Calculated properties

* Mg3HgZn2Te6 [P3m1], Ag_Hg defect, 1 out of 4: HSE06 hybrid DFT calculated largest E_g near the Fermi energy 1.450 eV, calculated energy gap between occupied and unoccupied states 0.000 eV
* MgScZrIr [F-43m], Zn_Mg defect, 1 out of 8: HISS calculated largest E_g near the Fermi energy 0.384 eV, calculated energy gap between occupied and unoccupied states 0.384 eV
* In2GaAl3P6 [P3m1]: r2SCAN meta-GGA calculated largest E_g near the Fermi energy 1.439 eV, calculated energy gap between occupied and unoccupied states 1.439 eV
* TiSn3SSe7 [P3m1], P_Se defect (site 4 of 7), 1 out of 28: HSE06 hybrid DFT calculated largest E_g near the Fermi energy 0.641 eV, calculated energy gap between occupied and unoccupied states 0.000 eV, maximum local spin moment 0.216 Bohr magnetons
* La2Zr2GeO9 [C2/m]: DSH+SOC calculated largest E_g near the Fermi energy 6.776 eV, calculated energy gap between occupied and unoccupied states 6.776 eV
* Sr3GeO [Pnma], Se substituting for Ge, 1 in 8: HSE06 hybrid DFT (remark: doubtful: the moment doesn't fit the electron count, so bands are partly filled on this k-mesh) calculated largest E_g near the Fermi energy 0.336 eV, calculated energy gap between occupied and unoccupied states 0.000 eV, M_tot per cell 1.25 Bohr magnetons, maximum local spin moment 0.047 Bohr magnetons
* AcYTl2Se4 [P2/m]: HSE06 hybrid DFT calculated largest E_g near the Fermi energy 2.058 eV, calculated energy gap between occupied and unoccupied states 2.058 eV
* NiSe2V2O10 [P-1], Ni_Se[0] defect, 30 atoms per supercell: r2SCAN meta-GGA calculated largest E_g near the Fermi energy 0.201 eV, calculated energy gap between occupied and unoccupied states 0.201 eV
* ordered GaP0.75As0.25 [Cmc2_1], Ge_As defect, 1 out of 4: HSE06 hybrid DFT calculated largest E_g near the Fermi energy 1.519 eV, calculated energy gap between occupied and unoccupied states 0.000 eV; vs experimental value: GaP0.75As0.25 (alloy, F-43m): band gap 2.12 eV (300 K, indirect, single-crystal epitaxial film, optical measurement)
* Ba2LaCu5S6 [C2/m], V_S[0] defect (3-fold site), 42 atoms per supercell: HSE06 hybrid DFT calculated largest E_g near the Fermi energy 1.518 eV, calculated energy gap between occupied and unoccupied states 1.518 eV
* HfGeO4 [C2/c], Si_Ge defect, 1 out of 4: TPSS calculated largest E_g near the Fermi energy 4.546 eV, calculated energy gap between occupied and unoccupied states 4.546 eV
* Al6As5Sb [R3], neutral Sb-on-As antisite (site 3 of 3), 48-atom cell: r2SCAN meta-GGA calculated largest E_g near the Fermi energy 1.783 eV, calculated energy gap between occupied and unoccupied states 1.783 eV
* BeCu2SiS4 [I-42m]: HSE06 hybrid DFT calculated largest E_g near the Fermi energy 2.756 eV, calculated energy gap between occupied and unoccupied states 2.756 eV
* Li2CdSiO4 [Pmn2_1], B_Si defect, 1 out of 4: HSE06 hybrid DFT calculated largest E_g near the Fermi energy 2.575 eV, calculated energy gap between occupied and unoccupied states 1.539 eV, M_tot per cell 1 Bohr magnetons, maximum local spin moment 0.501 Bohr magnetons
* Pb3SnSe3Te [Amm2]: DFT-LDA calculated largest E_g near the Fermi energy 0.201 eV, calculated energy gap between occupied and unoccupied states 0.201 eV
* ordered In0.25Ga0.5Al0.25P [Pmm2]: DFT-LDA calculated largest E_g near the Fermi energy 1.387 eV, calculated energy gap between occupied and unoccupied states 1.387 eV
* monoclinic As2Se3 [P21/c], Sb substituting for Se (site 2 of 3), 1 in 24: HSE06+D3(BJ) calculated largest E_g near the Fermi energy 1.088 eV, calculated energy gap between occupied and unoccupied states 1.088 eV, M_tot per cell 1 Bohr magnetons, maximum local spin moment 0.349 Bohr magnetons; vs experimental value: undoped As2Se3 (P21/c): band gap 1.99 eV (single crystal, 10 K, electroabsorption)
* Pb3Ti2SnO9 [Pmm2], S_O defect (site 6 of 6), 1 out of 18: DFT (PBEsol) calculated largest E_g near the Fermi energy 1.284 eV, calculated energy gap between occupied and unoccupied states 1.284 eV
* kesterite Cu2ZnSnS4, Ag_Sn defect, 1 out of 4: r²SCAN+D3(BJ)-ATM calculated largest E_g near the Fermi energy 0.396 eV, calculated energy gap between occupied and unoccupied states 0.000 eV
* CuSiO3 [Pmma]: rev-vdW-DF2 (remark: not the ground state) calculated largest E_g near the Fermi energy 1.557 eV, calculated energy gap between occupied and unoccupied states 0.303 eV; vs experimental value: CuSiO3 (dehydrated dioptase, R-3): band gap 3.52 eV (powder, 300 K, UV-VIS reflectance)
* Ni2SiO4 [Fd-3m], Fe_Ni defect, 1 out of 8: HSE06 hybrid DFT calculated largest E_g near the Fermi energy 3.035 eV, calculated energy gap between occupied and unoccupied states 3.035 eV, M_tot per cell 18 Bohr magnetons, maximum local spin moment 3.584 Bohr magnetons
* Hf2PtS6 [P-3m1], V_Pt[0] defect, 36 atoms per supercell: HSE06+D3(BJ) calculated largest E_g near the Fermi energy 1.164 eV, calculated energy gap between occupied and unoccupied states 1.164 eV
* LaF2I [R-3m]: HSE06+D3(BJ) calculated largest E_g near the Fermi energy 4.750 eV, calculated energy gap between occupied and unoccupied states 4.750 eV
* HfSn3S4Se4 [P1], Te_S defect (site 1 of 3), 1 out of 12: HSE06+D3(BJ) calculated largest E_g near the Fermi energy 0.867 eV, calculated energy gap between occupied and unoccupied states 0.867 eV